Computed values

| Formula | Space group | observed | Method | Volume per atom [Å3/atom] |
|---|---|---|---|---|
| NiCoGeSi | #4 | - | PBEsol | 11.5 |
| W2ZrHfN4O4 | #8 | - | MACE-MPA-0+D3(BJ) (machine-learned potential) | 14.3 |
| Sn2GeSiO8 | #12 | - | LDA | 10.1 |
| Al2CdSrSb | #156 | - | PBEsol | 26.9 |
| InGaSb2 | #156 | - | SevenNet-l3i5 (machine-learned potential) | 33.2 |
| AlGaIn2As4 | #8 | - | PBEsol | 25.3 |
| Ni2AsBi | P-6m2 | - | r2SCAN | 16.7 |
| anatase HfO2 | I41/amd | HfO2 (P21/c): volume 11.53 Å³/atom (diffraction) | CHGNet 0.3.0 (machine-learned potential) | 14.2 |
| Cs4Sb3As2P | #8 | - | PET-OMat-S (machine-learned potential) | 46.3 |
| MgSiO3 | #12 | MgSiO3 (Pbca): volume 10.39 Å³/atom (diffraction) | MACE-MPA-0 (machine-learned potential) | 10.4 |
| Mg5S4Se | #160 | - | PBEsol | 23.2 |
| alpha-MoNa2O4 | - | volume 13.50 Å³/atom (298 K, diffraction) | LAK | 13.2 |
| HfNiO3 | #148 | - | CHGNet 0.3.0 (machine-learned potential) | 11.5 |
| SnMo3 | #194 | - | PET-OMat-S (machine-learned potential) | 17.2 |
| CsKNaScF6 | Pmmm | - | PBE | 17.3 |
| ZrGeO4 | #119 | ZrGeO4 (I41/a): volume 10.41 Å³/atom (diffraction) | PBEsol | 12.4 |
| ZrHfSe2Te2 | #10 | - | optB88-vdW | 29.1 |
| NbSc | #187 | - | PBE | 20.6 |
| ZnCd3Te3Se | #160 | - | PBE | 32.9 |
| ZrTi | P-3m1 | - | PET-MAD-S 1.6 (machine-learned potential) | 20.6 |
| PbInPd6 | #123 | - | MACE-MPA-0 (machine-learned potential) | 17.2 |
| VZrHf2N4 | #65 | - | MACE-MPA-0 (machine-learned potential) | 11.2 |
| SiGeN2O | #4 | - | PBE | 13.3 |
| Heusler SnNi2V | #225 | volume 13.74 Å³/atom (diffraction) | MACE-MPA-0 (machine-learned potential) | 13.8 |
| YTiO3 | R3c | YTiO3 (Pnma): volume 11.55 Å³/atom (293 K, diffraction) | PBE | 12.2 |
| beta-TeO3 | - | volume 11.35 Å³/atom (diffraction) | PBE | 12.2 |
| rock-salt PbTe | Fm-3m | volume 33.36 Å³/atom (120 K, diffraction) | PET-MAD-S 1.6 (machine-learned potential) | 35.1 |
| Cr4Mg4P4Br3Cl | #44 | - | PBEsol | 23.8 |
| PtCoNbSi2 | #119 | - | PBEsol | 13.8 |
| Cs2SnI6 | Fm-3m | volume 43.67 Å³/atom (293 K, diffraction) | PBEsol | 42.9 |
| AlLuO3 | #140 | - | PBE | 10.1 |
| GeSi2N4 | #11 | - | PET-MAD-S 1.6 (machine-learned potential) | 11.0 |